LiInSe2 in P3m1; DFT (LDA); bulk modulus 36 GPa
anatase titanium dioxide in I41/amd, +1% uniaxial strain along [110]; DFT-PBEsol; cell volume per atom 11 Å³/atom [measured: unstrained TiO2 (I41/amd): volume = 11.35 Å³/atom (298 K, diffraction)]
GaBAs2 in R3m, on the lattice of GaBP2; DFT-PBEsol; lowest Γ-point phonon frequency excluding acoustic modes (imaginary reported as negative) 60.79 cm⁻¹
BiSbSe2Te, freestanding sheet, +4% uniaxial strain along a shortest lattice vector; PBE+D3(BJ); E_vac − E_CBM 4.9 eV
PtNiGeSi in Pm; MACE-MPA-0 (machine-learned potential); isotropic shear modulus μ (Hill approximation) 59.45 GPa; Hill-averaged Young's modulus 157.7 GPa
titanium tantalum niobium carbide TiTa2NbC4 in P2/m, -0.75% biaxial strain in the (001) plane; DFT-r2SCAN; first-shell Ta bond distance (max.) 2.225 Å; lattice strain Δd/d0 of the (001) planes 0.488 %
GaSn3 intermetallic in Fm-3m; DFT-PBEsol; cell volume per atom 25 Å³/atom
Fe2Pt3Ni3 intermetallic in C2/m; DFT-PBE; a-axis length 17.40 Å; unit-cell parameter b 2.696 Å; c-axis length 4.502 Å; density ρ 13.78 g/cm3; average nearest-neighbor distance ⟨dNN⟩ 2.572 Å; angle β between the conventional lattice vectors a and c 95.12 degrees
In2NP in Pmc21; PBE+D4; cell volume per atom 20 Å³/atom
tin antimonide (SnSb) in Pmna, -3% biaxial strain in the (001) plane; DFT-PBE (remark: doubtful: the k-mesh, or the interpolation on it, may be too coarse); DOS near EF (about ±0.2 eV) 0.505 states/eV per atom
NbMoS2Se2 in Pm; GFN1-xTB (tight binding); DOS near EF (about ±0.2 eV) 0.671 states/eV per atom; isotropic shear modulus μ (Hill approximation) 27.62 GPa; Hill-averaged Young's modulus 71.87 GPa; νH 0.301
lead silicide Pb2Si in Imm2, -0.75% uniaxial strain along [100]; DFT (LDA); cell volume per atom 33 Å³/atom